Simulation summary

Compound	Symmetry	Case	Functional	Remark	Result	experimental value
Mg3Pb4S7	R-3m	uniaxial [0001] strain of +2.25%, laterally clamped	DFT-r2SCAN	-	strain energy 4.162 meV atom⁻¹; uniaxial normal stress (compression negative) 2.577 GPa	-
Ta3GaB3	Imm2	-	DFT-r2SCAN	-	D(E) averaged from about 0.4 eV below to about 0.4 eV above EF 0.336 states/eV per atom; Γ-point frequency of the computational cell's topmost phonon branch 705.1 cm⁻¹	-
CdHg4Se3Te2	Cm	-	Stillinger-Weber (force field)	-	atomic volume 30 Å³ per atom	-
Ni2PtMn	P4/mmm	in the Ni2PtPd lattice	optB88-vdW	-	D(E) averaged from about 0.2 eV below to about 0.2 eV above EF 1.061 states/eV per atom; Fermi velocity averaged over the Fermi surface 2.702 10⁵ m/s; spin polarization near the Fermi level -1.67 %; maximum local spin moment 3.532 μB	-
HfTaZn	Ima2	-	DFT-PBEsol	-	D(E) averaged from about 0.2 eV below to about 0.2 eV above EF 0.729 states/eV per atom; isotropic shear modulus μ (Hill approximation) 66.49 GPa; modulus of elasticity (Hill average) 174.2 GPa; unscreened plasma energy averaged over polarisation directions 3.189 eV; ⟨ρλ⟩ (orientational average) 17.63 10⁻¹⁶ Ω m²; polycrystalline Poisson's ratio ν (Hill average) 0.310	-
MgGaAlSeS2Te	P1	-	HISS	-	atomic volume 25 Å³ per atom	-
CdZn3Se2Te2	R3m	+2.25% uniaxial strain along [11-20]	DSH	-	calculated bandgap energy 1.1 eV	-
InAsS	P21/m	-	PET-OMAD-S (machine-learned potential)	-	formation energy -0.4 eV per atom	-
ordered Cd0.5Hg0.5S	P-4m2	4/4 SL	Stillinger-Weber (force field)	-	atomic volume 25 Å³ per atom	-
Ta2Se	P4/nmm	+2.4% uniaxial deformation along [100]	HSE06+D3(BJ)	-	calculated bandgap energy 0.0 eV	unstrained Ta2Se (P4/nmm): band gap = 0 eV (a metal, no gap)
SrAuSn3	I4mm	-	DFT-HSE06	-	D(E) averaged from about 0.2 eV below to about 0.2 eV above EF 0.243 states/eV per atom	-
Mg2Ni3Si	R-3m	-	DFT (LDA)	without LO-TO splitting	top zone-centre optical mode 459 cm⁻¹	-
Mg2In2S2Se3	P-3m1	-	rVV10	-	atomic volume 25 Å³ per atom	-
B4P2AsSb	Pmm2	P = 20 GPa	DFT-HSE06	-	calculated Eg^dir 1.354 eV	-
Sc2Co3PtAg2	Fmmm	-	DFT-r2SCAN	-	atomic volume 15 Å³ per atom	-
AlB2N2P	I-4m2	at 10 GPa	PET-OMat-S (machine-learned potential)	-	κl,avg (300 K) 91.06 W/mK; κL perpendicular to c at 300 K 97.32 W/mK; c-axis lattice thermal conductivity at 300 K 78.55 W/mK; directionally averaged lattice thermal conductivity at 300 K without isotope scattering 93.67 W/mK	-
BaFeAsO6	P312	in the BaRuAsO6 lattice	DFT-HSE06	-	calculated bandgap energy 2.2 eV	-
Pb2Sn2ZnTe5	P3m1	-	DFT (LDA)	doubtful: it includes the strain energy of another functional's geometry	formation energy -0.3 eV per atom	-
Be3N2	P63/mmc	+2.4% biaxial strain in the (0001) plane, other dimensions held	DFT-r2SCAN	-	lowest zone-center optical phonon frequency (negative if imaginary) 216.8 cm⁻¹	-
Tl3Ga3SSe5	Cm	-	BEEF-vdW	-	calculated bandgap energy 0.2 eV	-
full-Heusler Fe2GaV	-	-	DFT-r2SCAN	-	Γ-point frequency of the computational cell's topmost phonon branch 322.8 cm⁻¹	-
BiSbSe2Te	P21/m	at 2 GPa	HSE06+D3(BJ)	-	calculated Eg^dir 0.635 eV	BiSbSe2Te (tetradymite solid solution, R-3m) at ambient pressure: band gap = 0.3 eV (77 K, scanning tunneling spectroscopy)
SrCaSbI	R3m	-	HSE12s	-	calculated bandgap energy 1.8 eV	-
Al6NP4As	P3m1	-	DFT-r2SCAN	-	hole conductivity effective mass (directional harmonic mean) 0.376 m0	-